DFT-PBE predicts that CuRh2O4 in Fd-3m (remark: doubtful: the average over energy may be far from the value at the Fermi level itself, and can even change the other way) has a N(E) within ~0.4 eV of EF of 0.602 states/eV per atom and a spin polarization near EF of -46.94 %. In the lab, CoAs (Cmcm) shows a volume of 13.43 Å³/atom (diffraction). DFT-PBE gives NiAs-type cobalt arsenide a cell volume per atom of 13.8 A^3/atom. DFT-PBE gives ordered In1.5Ga0.5O3 in R3 (under biaxial strain of -2.4% in the (0001) plane, other dimensions fixed) (remark: doubtful) a directionally averaged hole effective mass (harmonic mean) of 1.553 m_0. DFT-PBE predicts that Ga3MnSc in P4/mmm has an a-axis lattice constant of 6.224 Å and a lattice parameter c of 6.356 Å. DFT-PBEsol predicts that thorium hexaboride in Pm-3m (ε_biax = +0.8% in the (001) plane) (remark: without LO-TO splitting) has an ω_max(Γ) of 1331 cm^-1. HSE06@PBE gives AuCl4In in C2/m a calculated smallest direct gap of 2.000 eV. PBE+D3 predicts that AuSSbSe in R3m has a minimum optical phonon frequency ω_min at the Γ point (imaginary modes negative) of 34.29 cm^-1. DFT-r2SCAN predicts that neodymium oxyselenide in P-3m1 (ε_biax = -1% in the (0001) plane) has a calculated band gap of 1.02 eV. DFT-PBE predicts that FeSb2 in Pnnm has a net magnetic moment μ of 0.31 μB/atom. Experiment gives unstrained CdSe (phase not stated) a band gap of 1.74 eV (bulk material). DFT-PBE gives B1 cadmium selenide (uniaxial [111] strain of +2.4%) a calculated band gap of 0.00 eV. r2SCAN+D3(BJ) predicts that HfSSe in P3m1 has a calculated smallest direct gap of 1.946 eV. r2SCAN+rVV10 gives BrCu2Sb in P3m1 a calculated band gap of 0.00 eV. In experiments on unstrained NiO (R-3m), the highest zone-centre phonon is 398.6 cm⁻¹ (295 K, infrared reflectivity). rigid-ion Morse (force field) predicts that nickel oxide in P4_2/mmc (under uniaxial strain of +2% in the [100] direction, other dimensions fixed) (remark: without LO-TO splitting) has an ω_max(Γ) of 769 cm^-1. DFT-HSE06 gives Zr6MnTe2 in P-62m a net magnetic moment μ of 0.26 μB/atom. Measurements on AsLiSe2 (Cc) find a volume of 21.74 Å³/atom (100 K, diffraction). PBE+D3 gives AsLiSe2 in C2/m (initial structure: C2/m) a cell volume per atom of 21.2 A^3/atom. AM05 gives HfLi8O6 in R-3 (ε_biax = +0.8% in the (0001) plane) (remark: doubtful: it includes the strain energy of another functional's geometry) a ΔE vs. the undeformed cell of 0.067 meV per atom. GLLB-SC predicts that ordered CdS0.75Se0.25 in P-43m (uniaxial [110] strain of +2%) has a calculated smallest direct gap of 1.865 eV. DFT-PBE gives Sc3InN4 in Pmmm (+3% shear strain between [100] and [010]) (remark: doubtful) a ⟨ε∞⟩ of 10.51 and an isotropically averaged refractive index n(λ → ∞) of 3.241. PET-OMat-S (machine-learned potential) gives ScHfMn4 in F-43m a Voigt–Reuss–Hill shear modulus of 18.55 GPa, a Hill Young's modulus EH of 53.19 GPa, a C11 of 179.0 GPa, a C12 of 110.5 GPa and a C44 of 12.00 GPa. PET-OMat-S (machine-learned potential) predicts that ordered W0.5Mo0.5Co3 in P-6m2 (remark: without LO-TO splitting) has an ω_max(Γ) of 292 cm^-1. PET-OMat-S (machine-learned potential) predicts that Hf2ZrNbO8 in Pmm2 (+1% biaxial strain in the (001) plane) has a cell volume per atom of 11.4 A^3/atom. AM05 gives In4O4SeS in P-6m2 (+1% biaxial strain in the (0001) plane) a cell volume per atom of 15.8 A^3/atom. Experiment gives Na2SO4 (Fddd) a = 5.868, b = 9.829, c = 12.302 Å (diffraction, on the paper's own axes). Experiment gives unstrained Na2SO4 (thenardite, Fddd) a density of 2.68 g/cm³. DFT (LDA) gives thenardite (sodium sulfate) (uniaxial [100] strain of +1%) an a-axis lattice constant of 5.820 Å, a b of 9.521 Å, a lattice parameter c of 12.06 Å, a density of 2.824 g/cc, a mean distance to the closest neighbouring atom of 1.710 Å and a min. Na–1NN distance of 2.273 Å. PBE+D3(BJ) predicts that indium monotelluride in C2/m (ε_biax = -4.5% in the (001) plane) (remark: without LO-TO splitting) has an ω_max(Γ) of 201 cm^-1.